DFT results

[PBE] monoclinic Ga2O3: lattice parameter along the a axis = 12.47 Å, unit-cell parameter b = 3.088 Å, cell length c = 5.883 Å, calculated density = 5.657 g/cm3, average distance from each atom to its closest neighbor = 1.890 Å, β angle of the conventional unit cell = 103.7 degrees; vs experimental value: a = 12.214, b = 3.037, c = 5.798 Å (beta (monoclinic), on the paper's own axes), density = 5.88 g/cm³ (beta)
[PBEsol] FeCoB (space group Cm), -1.6% uniaxial strain parallel to [010]: lattice parameter along the a axis = 7.108 Å, unit-cell parameter b = 4.078 Å, cell length c = 7.015 Å, calculated density = 8.205 g/cm3, average distance from each atom to its closest neighbor = 2.089 Å, shortest B–X distance (X in the first shell) = 2.018 Å